Experimentally, In3AlP4 (alloy, P63mc) has a band gap of 2.05 eV (nanostructure, 300 K, cathodoluminescence). Calculations on In3AlP4 [R-3m, no. 166] with rVV10 yield a calculated band gap of 0.0 eV.

Calculations on Na6OTe2(10-10) [P-3m1, no. 164] (5.9 Å thick film) with r2SCAN+D4 yield a calculated band gap of 1.3 eV.

With HSE, we obtain for Pt7SnSb2(100) [I4/mmm, no. 139] (4.0 Å thick film) a calculated band gap of 0.0 eV.

With HISS, we obtain for B2 LiTl(110) (7.2 Å thick film) a calculated band gap of 0.0 eV.

With HISS, we obtain for the (101) surface of Pd2Au2Al [I4/mmm] (8.6 Å film) a calculated band gap of 0.0 eV.

Calculations on VTe2H [R3m] with HSE06+D3 yield a calculated band gap of 1.3 eV.

Calculations on SnGeO4 [I41md, no. 109] with GGA-PBEsol yield a calculated band gap of 1.1 eV.

Calculations on Na2Li2NpO5 [Cm] with HSE12s yield a calculated band gap of 4.4 eV.